| Formula | Space group | System | Functional | Remark | Result | measured |
|---|---|---|---|---|---|---|
| AlInN2 | R3m | +1% biaxial strain in the (0001) plane | DFT-PBEsol | - | strain normal to the (0001) plane -0.510 % | - |
| V2TaNbO8 | Pm | magnetic moments reversed on every other (010) plane | vdW-DF-C09 | doubtful: it includes the strain energy of another functional's geometry | energy relative to the ferromagnetic start 178.8 meV per V atom | - |
| AlBNP | P-6m2 | +1.5% biaxial strain in the (0001) plane, other dimensions held | PBE+D3(BJ) | without LO-TO splitting | highest zone-center phonon 967 cm-1 | - |
| ordered HgS0.5Se0.5 | R3m | - | DFT-PBE | - | lowest optical phonon at the zone centre (negative if imaginary) 21.63 cm⁻¹ | - |
| SnGe2S3 | P3m1 | - | DFT (LDA) | - | bulk modulus 54 GPa | - |
| Cu3Si4O12 | Im-3 | - | DFT-HSE06 | - | computed band gap 0.00 eV | - |
| LaBiAl2O6 | P42/mcm | (001) biaxial strain, ε = -3% | DFT-PBEsol | - | volume 10.4 Å³/atom | - |
| Ni2CuSn | Ama2 | (001) biaxial strain, ε = +0.5% | DFT-PBEsol | - | volume 12.9 Å³/atom | unstrained Ni2CuSn (Fm-3m): volume 13.05 Å³/atom (diffraction) |
| HfSi3C4 | P3m1 | under an applied pressure of 1.5 GPa | mBJ | - | electron effective mass 0.54 m_e | - |
| AuGaO3 | C2/c | - | DFT-PBE | - | hole mass (harmonic mean over directions) 1.208 m_e | - |
| Sc2GeSiO7 | Cm | -1.6% biaxial strain in the (001) plane | DFT-HSE06 | - | computed band gap 6.64 eV | - |
| In2Ga3SbAs4 | R3m | - | PET-MAD-S 1.6 (machine-learned potential) | - | formation energy -0.32 eV/atom | - |
| ZrSnSe4 | - | ultrathin sheet, uniaxial strain of +1% parallel to the shortest primitive vector | DFT-PBEsol | - | lattice constant a 3.749 Å; lattice constant b 6.639 Å; mean distance to the nearest neighbour 2.686 Å; height between the outermost atoms 3.185 Å; shortest distance from Zr to its first shell of neighbours 2.677 Å; longest distance from Zr to its first shell of neighbours 2.709 Å | - |
| ordered Mg0.8Zn0.2O | I4/m | - | revTPSS | - | electron effective mass 0.31 m_e | - |
| MnFePt6 | P4/mmm | (100) biaxial strain, ε = +1.5% | DFT-r2SCAN | - | density of states at the Fermi level 0.643 states/eV per atom; largest spin moment on one atom 4.054 μB | - |
| TiNi | P4/nmm | - | DFT-PBEsol | - | formation energy -0.32 eV/atom | TiNi (B2, Pm-3m): formation enthalpy -68 kJ/mol |
| ordered Cs0.5K0.5Cl | R-3m | - | DFT (LDA) | - | volume 32.7 Å³/atom | - |
| ordered Hf0.25Zr0.75O2 | Pmmm | under an applied pressure of 6 GPa | DFT-PBE | - | volume 10.8 Å³/atom | - |
| Ga7AlP3As5 | Pm | +1% biaxial strain in the (001) plane | DFT-PBEsol | - | electron effective mass 0.07 m_e | - |
| IrCoPt2O6 | Cmmm | - | DFT-r2SCAN | - | magnetic moment 0.34 μB/atom | - |
| MnCoNi2B2 | Fmm2 | - | DFT (LDA) | doubtful: it includes the strain energy of another functional's geometry | formation energy -0.30 eV/atom | - |
| VTaAs2Br2 | - | ultrathin sheet, both in-plane lattice constants changed by +1% | DFT-PBEsol | - | density of states within about 0.2 eV of the Fermi level 0.696 states/eV per atom; spin polarisation near the Fermi level -36.03 %; largest spin moment on one atom 0.723 μB; energy relative to the unstrained cell 1.880 meV/atom; mean in-plane stress, positive in tension 0.982 N/m | - |
| ordered Ti0.75Zr0.25Si | Pmmm | (010) biaxial strain, ε = +0.8% | DFT-PBEsol | - | lattice constant a 3.716 Å; lattice constant b 4.207 Å; lattice constant c 7.702 Å; density 4.788 g/cm³; mean distance to the nearest neighbour 2.653 Å; shortest distance from Si to its first shell of neighbours 2.622 Å | - |
| PdCuIn4 | I422 | - | WC | - | volume 19.8 Å³/atom | - |